Calculated properties

Compound, Symmetry, Case, lab value, Method, Remark, Volume [Å³/atom]
TlAlO₂, "Fd3̄m, no. 227", -, TlAlO2 (R-3m): volume = 14.90 Å³/atom (diffraction), PET-OMAD-S (machine-learned potential), -, 16
rutile HfO₂, "P4₂/mnm, no. 136", -, HfO2 (P21/c): volume = 11.53 Å³/atom (diffraction), r²SCAN, -, 13
HfNbP₂, "P6₃mc, no. 186", -, -, GGA-PBEsol, -, 17
In₂NP, "P3m1, no. 156", -, -, GGA-PBEsol, -, 20
Hg₂NBr, "R3m, no. 160", pressurized to 2 GPa, -, PBE+D3(BJ), -, 23
PtMoS₂Te₂, "P3m1, no. 156", -, -, rVV10, -, 23
rutile MgF₂, "P4₂/mnm, no. 136", pressurized to 5 GPa, MgF2 (P42/mnm) at ambient pressure: volume = 10.73 Å³/atom (diffraction), GGA-PBEsol, -, 10
GaYN2, Cm, -, -, DFT-LDA, -, 14
SnSi4, Cm, -1% biaxial strain in the (010) plane, -, GGA-PBE, -, 23
SnSSe, "P3̄m1, no. 164", -, -, PBE+D3(BJ), -, 24
MnFe₃, "P4/mmm, no. 123", (110) in-plane biaxial strain of -2%, -, MEAM (force field), -, 12
TiS, "P6₃/mmc, no. 194", -1% uniaxial deformation along [0001], unstrained TiS (P63/mmc): volume = 15.18 Å³/atom (diffraction), DFT-LDA, -, 14
Hf₃Nb₄C₃N₄, "Cm, no. 8", -, -, GGA-PBEsol, -, 11
GaAl3N4, P-43m, +0.8% biaxial strain in the (001) plane, -, GGA-PBEsol, -, 11
TiSiC2, P3m1, -, -, GGA-PBE, -, 12
sinoite (Si₂N₂O), -, (001) in-plane biaxial strain of +1%, unstrained Si2N2O (Cmc21): volume = 11.76 Å³/atom (diffraction), GGA-PBEsol, -, 12
TaMo₂ReS₈, "Pmm2, no. 25", (010) in-plane biaxial strain of -0.5%, -, PET-OMAD-S+D3(BJ) (machine-learned potential), -, 16
RuCo₃Si₈, "C2/m, no. 12", -, -, GGA-PBEsol, -, 13
AuFeV₂O₇, "C2, no. 5", (001) in-plane biaxial strain of +0.5%, -, PET-OMat-S (machine-learned potential), -, 14
EuSmAl₂, "Pbcm, no. 57", -, -, PBE+U, -, 26
HfMo, "Cmmm, no. 65", -, -, r²SCAN, -, 18
B2 RhAl, Pm-3m, -, -, GGA-PBEsol, -, 13
MgZr₂N₃Br, "P4/mmm, no. 123", -, -, BLYP, -, 15
K2PtC2, P-3m1, -, -, MACE-MPA-0 (machine-learned potential), -, 24
Zr₂VRu₃Si₃, "Amm2, no. 38", +3% uniaxial deformation along [001], -, SevenNet-0 (machine-learned potential), -, 15
ScBiFe₂O₆, "R3, no. 146", -, -, MACE-MPA-0 (machine-learned potential), not the ground state, 12
In3Ga5P8, P3m1, -, -, PET-MAD-S 1.6 (machine-learned potential), -, 22
LiScFe₂O₄, "P4/mmm, no. 123", pressurized to 4 GPa, -, GGA-PBE, -, 10
4H-Ge, "P6₃/mmc, no. 194", (0001) in-plane biaxial strain of -1.2%, "unstrained Ge (Fd-3m): volume = 22.64 Å³/atom (298 K, diffraction)", RPBE, -, 24
ordered Mg₀.₅Zn₀.₅O, "P3m1, no. 156", -, -, GGA-PBEsol, -, 12
Hf2Zr3O10, R-3m, -1.5% biaxial strain in the (11-20) plane, -, SevenNet-l3i5+D3(BJ) (machine-learned potential), -, 11
NbRuB, "P6̄2m, no. 189", -, -, PET-OMat-S (machine-learned potential), -, 12